{"formula": "Mg2Zn4S5Te", "sg": "P3", "xc": "r2SCAN", "harmonic mean of the directional hole effective masses [m_0]": 0.487}
{"formula": "Li2TeCl6", "sg": "P-31m", "case": "P-31m order with 33% unlike pairs", "xc": "PBEsol+D3", "remark": "doubtful: it includes the strain energy of another functional's geometry", "configurational energy relative to the ordered P-31m structure containing 67% unlike pairs [meV atom⁻¹]": 306.2}
{"formula": "tetragonal TaF5", "sg": "P4/n, No. 85", "xc": "optB88-vdW", "volume [A^3/atom]": 13.5, "experiment": "TaF5 (C2/m): volume 14.23 Å³/atom (diffraction)"}
{"formula": "trigonal CdSb4Te7", "sg": "P-3m1, No. 164", "xc": "r²SCAN+rVV10", "ΔEf [eV per atom]": -0.18}